crystal & space group & case & functional & remark & result & experiment \\
\hline
LaPd2Al & R-3m, No. 166 & - & HSE12s & - & volume 21 Å³ per atom & - \\
K2AuAgS2 & C2/m & - & DD-RSH-CAM & - & calculated band gap 3.5 eV & - \\
LiVS3 & Cm, No. 8 & - & GGA-PBEsol & doubtful: two programs disagree under PBEsol & Poisson's ratio (Hill average) 0.388; transverse speed of sound in a polycrystal 1.401 km/s; elastic Debye temperature 170.6 K & - \\
Ni3Sn & P6_3/mmc, No. 194 & +1.6% biaxial strain in the (0001) plane & vdW-DF3-opt1 & - & density of states within about 0.2 eV of the Fermi level 0.627 states/eV per atom; energy relative to the unstrained cell 5.796 meV/atom; mean in-plane stress, positive in tension 4.665 GPa & - \\
ScCdAg2 & P4mm, No. 99 & - & r²SCAN & - & calculated band gap 0.0 eV & - \\
CsNbBr6 & R-3m, No. 166 & - & GGA-PBEsol & without LO-TO splitting & top optical phonon 243 cm⁻¹ & - \\
BaSrCdB2O6 & Cm & - & HSE06+BSE & - & refractive index at 589 nm with excitons 1.936 & - \\
ZnPt2Si2 & C2/m, No. 12 & - & LDA & - & density of states within about 0.2 eV of the Fermi level 0.284 states/eV per atom & - \\
CsRb2Au3As2 & R-3m, No. 166 & - & r²SCAN & - & hole mass (harmonic mean over directions) 0.628 m_e & - \\
Ti3Pd5 & P4/mmm, No. 123 & +1.5% biaxial strain in the (001) plane & GGA-PBEsol & - & calculated band gap 0.0 eV & - \\
M'-type GdTaO4 & - & - & r2SCAN0 & - & net moment 1.2 μB per atom & GdTaO4 (C2/c): saturation moment per atom = 1.147 μB (powder, saturating magnetisation at 2 K and 9 T) \\
ordered Cs0.5Rb0.5Te & Pmc2_1, No. 26 & -2% biaxial strain in the (001) plane & PET-OMat-S+D3(BJ) (machine-learned potential) & - & energy relative to the unstrained cell 3.056 meV/atom; mean in-plane stress, positive in tension -0.622 GPa & - \\
Pb4SSe2Te & P4/mmm, No. 123 & - & r²SCAN & - & lattice constant a 4.410 Å; lattice constant c 12.44 Å; density 7.868 g/cm³; mean distance to the nearest neighbour 3.034 Å; shortest distance from Te to its first shell of neighbours 3.119 Å; longest distance from Te to its first shell of neighbours 3.269 Å & - \\
CsBrF2 & R-3m, No. 166 & - & GGA-PBEsol & - & lowest optical phonon at the zone centre (negative if imaginary) 48.95 cm⁻¹; mean electronic relative permittivity 2.205; long-wavelength refractive index (mean over directions) 1.485; birefringence (extraordinary less ordinary index) 0.182 & - \\
beta-cristobalite SiO2 & I-42d, No. 122 & +1.5% biaxial strain in the (110) plane & GW (G0W0 from PBE) & - & calculated smallest direct gap 8.820 eV & unstrained SiO2 (P42/mnm): optical gap = 8.75 eV (single crystal, 290 K, optical absorption threshold) \\
MnP-type PdSi & Pnma, No. 62 & -2.4% uniaxial strain along [001] & PET-OMat-S (machine-learned potential) & - & energy relative to the unstrained cell 2.665 meV/atom; uniaxial stress, positive in tension -2.349 GPa & - \\
LaFClI & R3m, No. 160 & +1.5% biaxial strain in the (0001) plane & HSE06+BSE & doubtful & binding energy of the lowest direct exciton 0.997 eV; energy of the lowest bright exciton 3.377 eV; refractive index at 589 nm with excitons 2.072 & - \\
Pd3InC & Pm-3m, No. 221 & - & SevenNet-l3i5 (machine-learned potential) & - & longitudinal speed of sound in a polycrystal 4.411 km/s; transverse speed of sound in a polycrystal 1.489 km/s; elastic Debye temperature 204.3 K & - \\
loellingite FeAs2 & - & at 4 GPa & WC & - & calculated band gap 0.3 eV & FeAs2 (marcasite/loellingite type, Pnnm) at ambient pressure: band gap = 0.2 eV (300 to 550 K, thermal gap, from slope Eg/2kT, resistivity vs temperature) \\
YAgSe2 & C2/m & - & GW (G0W0 from r2SCAN) & - & calculated band gap 2.9 eV & - \\
BiGaO2S & P4mm, No. 99 & - & BEEF-vdW & - & bulk modulus 90 GPa & - \\
IrAl5 & Pmmm, No. 47 & +2.4% biaxial strain in the (010) plane & HSE06 & without LO-TO splitting & top optical phonon 397 cm⁻¹ & - \\
Sc2Mn2RuSn & C2/m & - & rMS-RPBEl & - & net moment 1.1 μB per atom & - \\
GeSi3C3Sn & R3m, No. 160 & - & GGA-PBEsol & - & lowest optical phonon at the zone centre (negative if imaginary) 75.26 cm⁻¹ & - \\
AuInTe2 & P1, No. 1 & -0.8% biaxial strain in the (001) plane & GGA-PBEsol & - & lowest optical phonon at the zone centre (negative if imaginary) 19.08 cm⁻¹ & - \\
KLaTi2O6 & C2/m, No. 12 & -2% uniaxial strain along [010] & HSE06 & - & calculated band gap 5.1 eV & - \\
Y2IrAgC & P4/mmm, No. 123 & - & r2SCAN+SOC & - & volume 19 Å³ per atom & - \\
Ni3O8 & R-3, No. 148 & - & HSE06 & not the ground state & energy of formation -0.5 eV per atom & - \\
ilmenite-type ZnTiO3 & R-3 & +2.25% uniaxial strain along [0001] & PET-OMat-S+D3(BJ) (machine-learned potential) & - & volume 11 Å³ per atom & - \\
NiTaO4 & I-4m2, No. 119 & - & vdW-DF-cx & - & calculated band gap 0.0 eV & - \\
Ga2PN & P4/mmm, No. 123 & - & HSE06 & without LO-TO splitting & top optical phonon 385 cm⁻¹ & - \\
NaAgF6 & R-3, No. 148 & +2% uniaxial strain along [1-100], other dimensions held & SevenNet-l3i5 (machine-learned potential) & - & energy relative to the unstrained cell 0.282 meV/atom; uniaxial stress, positive in tension 0.300 GPa & - \\